TiCrN2 [P-6m2] was studied in GGA-PBEsol, where its volume equals 10.1 Å³/atom. In8Te3Se2S3 [P4mm] was studied in SevenNet-0 (machine-learned potential), where its energy of formation equals -0.18 eV/atom. TiTaSiGe [Pmmm] ((010)-plane biaxial strain: -1%) was studied in revTPSS, where its density of states within about 0.2 eV of the Fermi level equals 0.456 states/eV per atom. Within GGA-PBE, hexagonal MnCoGe [P63/mmc] (+1.6% biaxial strain in the (0001) plane) is found to have a density of states within about 0.2 eV of the Fermi level of 0.753 states/eV per atom, a spin polarisation near the Fermi level of -6.37 %, a largest spin moment on one atom of 2.772 μB, an energy relative to the unstrained cell of 7.550 meV/atom and a mean in-plane stress, positive in tension of 6.074 GPa. Experimentally, MnCoGe (hexagonal Ni2In-type, P63/mmc) has an ordered moment of 2.4 μB (for Mn, NMR).